Calculated properties

Calculations on the (100) AgIn surface in #12 (7.3 Å film) with vdW-DF-C09 yield a calculated band gap of 0.00 eV.
Calculations on a sheet of monoclinic GaTe in C2/m (1 layer) with HSE06@PBE yield a calculated band gap of 2.00 eV. Experiment gives GaTe (C2/m) a band gap of 1.67 eV (nanostructure, 4 layers, room-temperature photoluminescence peak).
With r2SCAN meta-GGA, we obtain for Ti2TaWSi4 in #25 a calculated band gap of 0.00 eV.
With DFT-LDA, we obtain for ordered In0.5GaAl0.5O3 in #8 a calculated band gap of 2.20 eV.
With HSE06@PBE, we obtain for ordered W0.5Mo0.5S2 in #59 a calculated band gap of 1.30 eV. In experiments on W0.5Mo0.5S2 (alloy, P63/mmc), the band gap is 1.4 eV (photoluminescence at ambient conditions).
With revPBE+D3, we obtain for a 2D form of Bi2Te2Se in #166 (1 layer) a calculated band gap of 0.98 eV. As measured, bulk Bi2Te2Se (R-3m) has a band gap of 0.3 eV.
With r2SCAN meta-GGA, we obtain for In4GaAlN6 in #8 a calculated band gap of 1.01 eV.
With HSE06+D3(BJ), we obtain for LaY3O6 in #156 a calculated band gap of 5.59 eV.
Calculations on a 2D form of monoclinic indium monoselenide in #12 (2 layers) with HSE06@PBE yield a calculated band gap of 2.11 eV. Experimentally, InSe (R3m) has a band gap of 1.39 eV (nanostructure, 7 layers, 300 K, Photoluminescence).
Calculations on the (11-20) surface of magnesium silicon nitride (MgSiN2) in #156 (6.2 Å film) with GGA-PBE yield a calculated band gap of 1.93 eV. Experiment gives bulk MgSiN2 (Pna21) a band gap of 5.6 eV (X-ray emission and absorption).
Calculations on Ta2ZnS4 in #164 with GGA-PBE yield a calculated band gap of 0.00 eV.
Calculations on TiGe2O6 in #5 with GGA-PBEsol yield a calculated band gap of 4.12 eV.
With r2SCAN meta-GGA, we obtain for a 2D form of BiSb3O4Br4 a calculated band gap of 2.07 eV.
Calculations on the (110) surface of B2 ScRu in Pm-3m (4.5 Å film) with GGA-PBE yield a calculated band gap of 0.00 eV.
With GGA-PBE, we obtain for the (001) surface of stishovite (silica) in #136 (4.0 Å film) a calculated band gap of 1.99 eV. Experimentally, bulk SiO2 (P42/mnm) has an optical gap of 8.75 eV (single crystal, 290 K, optical absorption threshold).
Calculations on MgCdZn2Ge2O8 in Imm2 with HSE06 hybrid DFT yield a calculated band gap of 3.07 eV.
With GGA-PBE, we obtain for the (11-20) surface of hexagonal CsMgCl3 in P63/mmc (14.9 Å film) a calculated band gap of 4.71 eV. In the lab, bulk CsMgCl3 (P63/mmc) shows a band gap of 8.5 eV.
Calculations on a thin (100)-oriented layer of TaW (about 11 Å thick, with Ti for the outermost Ta) with GGA-PBE yield a calculated band gap of 0.00 eV.
With HSE06+D3(BJ)-ATM, we obtain for ordered Cd0.5Hg0.5S0.5Te0.5 in #160 a calculated band gap of 0.00 eV.
Calculations on the (111) surface of silicon (Si) (18.8 Å film, hydrogen-capped) with LDA (VWN) yield a calculated band gap of 0.73 eV. Measurements on bulk Si (diamond structure, Fd-3m) find a band gap of 1.12 eV.
Calculations on ordered Ge1.5Si1.5N4 in #6 with GGA-PBEsol yield a calculated band gap of 3.06 eV.
With GGA-PBEsol, we obtain for CsAuI2Cl in #139 a calculated band gap of 0.44 eV.
Calculations on the (001) GaAlS3 surface in #12 (6.9 Å film) with HSE06@PBE yield a calculated band gap of 2.85 eV.
Calculations on TeSeO6 in P21/c with GGA-PBEsol yield a calculated band gap of 0.83 eV.